With PET-MAD-S 1.6 (machine-learned potential), we obtain for NbW3Ru2C3 in P3m1, trigonal a bulk modulus K of 268 GPa.
Calculations on epsilon1-Cu3Ge in Pmmn, orthorhombic (uniaxial ε_[001] = -1.5%, ε_⊥ = 0) with r²SCAN+D3(BJ)-ATM yield an electronic density of states near the Fermi level (within about 0.2 eV) of 0.254 states/eV per atom, an E_strain of 1.738 meV per atom and a tension-positive uniaxial stress of -3.234 GPa.
With r2SCAN, we obtain for YScAl2O6 in R-3, rhombohedral a cell parameter a of 5.214 Å, a c of 14.94 Å, a density of 4.020 g/cm³ and an average nearest-neighbor distance of 1.924 Å.
With PBEsol, we obtain for RbCdYCl6 in P312, trigonal an electron effective mass m* of 0.70 m0.
With PBEsol, we obtain for CuPS3 in P4_2/mnm, tetragonal (remark: doubtful) an ε_∞ (isotropic average) of 7.559 and a static refractive index n(0) averaged over directions of 2.749.
With PET-MAD-S 1.6 (machine-learned potential), we obtain for Cu2GeSe2Te in Imm2, orthorhombic a lowest optical phonon frequency at Γ (imaginary shown as negative) of 54.81 1/cm, an isotropic average of the lattice thermal conductivity tensor at 300 K of 5.230 W m⁻¹ K⁻¹ and an orientation-averaged phonon thermal conductivity at 300 K for isotopically pure material of 5.292 W m⁻¹ K⁻¹.
With GFN1-xTB (tight binding), we obtain for TiO in P-62m (+1.5% biaxial strain in the (0001) plane) an electronic density of states near the Fermi level (within about 0.2 eV) of 0.958 states/eV per atom and a mean in-plane normal stress in the tension-positive convention of 5.161 GPa.
With r2SCAN, we obtain for Cu2HgSnTe4 in I-42m (+2.25% biaxial strain in the (001) plane) an ε_zz (z normal to the (001) plane) of -2.785 %.
With N12, we obtain for Mg2H2O3 in P-3m1 (-3% uniaxial strain along [11-20], other dimensions held) a calculated direct gap E_g,dir of 4.307 eV.
Calculations on Sc3Mn2Pd in P4/mmm, tetragonal with BLYP yield an electronic density of states near the Fermi level (within about 0.2 eV) of 1.161 states/eV per atom, a spin polarization near the Fermi level of -37.54 % and a highest spin magnetic moment among all atomic sites of 2.668 μ_B.
With TASK, we obtain for MgV2O5 in Cmcm, orthorhombic a net magnetic moment μ of 0.2 μB/atom.
Calculations on HfRhNiSn in F-43m, cubic with PBEsol yield a cell parameter a of 6.330 Å, a density of 12.01 g/cm³ and an average nearest-neighbor distance of 2.741 Å.
Calculations on LuOF in P2_1/c, monoclinic with MS0 yield a mean atomic volume of 13 Å³ per atom.
Calculations on β-GaTe (under +1.8% shear between [11-20] and [1-100]) with r²SCAN+D3(BJ) yield an E_strain of 0.932 meV per atom and a shear component of the stress tensor of 0.545 GPa.
Calculations on PtPd2In3 in P4/mmm, tetragonal with PET-MAD-S 1.6 (machine-learned potential) yield a mean atomic volume of 18 Å³ per atom.
Calculations on Cs2KRbAu4Se4 in Imm2, orthorhombic with r2SCAN yield an ε_∞ (isotropic average) of 4.337 and a static refractive index n(0) averaged over directions of 2.083.
Calculations on 1T-TiS2 in P-3m1, trigonal (uniaxially strained by -1% along [11-20]) with LDA yield a mean atomic volume of 17 Å³ per atom. Measurements on unstrained TiS2 (P-3m1) find a volume of 18.96 Å³/atom (diffraction).
With PET-OMat-S (machine-learned potential), we obtain for Fe6Al3VSi2 in Cmmm, orthorhombic (uniaxial ε_[001] = +1.6%, ε_⊥ = 0) an E_strain of 3.062 meV per atom and a tension-positive uniaxial stress of 5.357 GPa.
Calculations on InBN2 in P-4m2, tetragonal with PBEsol (remark: doubtful: two programs disagree under PBEsol) yield a lattice thermal conductivity κ_L along c at 300 K of 32.89 W m⁻¹ K⁻¹.
With PBEsol, we obtain for Cd2Zn3S5 in I-4m2, tetragonal a lowest optical phonon frequency at Γ (imaginary shown as negative) of 46.13 1/cm, an ε_∞ (isotropic average) of 6.252, a static refractive index n(0) averaged over directions of 2.501 and an optical birefringence (extraordinary minus ordinary) of 0.016.
Calculations on K2SrCd2S4 in C2/m with PBEsol (remark: doubtful) yield a directional harmonic mean hole mass ⟨1/m_h*⟩⁻¹ of 0.969 m0.
With HSE06, we obtain for Zn2SeTe in P3m1, trigonal (pressure: 1 GPa) a lowest optical phonon frequency at Γ (imaginary shown as negative) of 28.42 1/cm.
With CAM-B3LYP, we obtain for NaZnSO4F in C2/c, monoclinic (remark: without LO-TO splitting) a highest-frequency Γ mode without LO–TO splitting of 1175 1/cm.
Calculations on Zr4Te3S in Pm with r2SCAN yield an electronic density of states near the Fermi level (within about 0.4 eV) of 0.415 states/eV per atom and a highest Gamma-point phonon wavenumber of the calculated cell of 272.0 1/cm.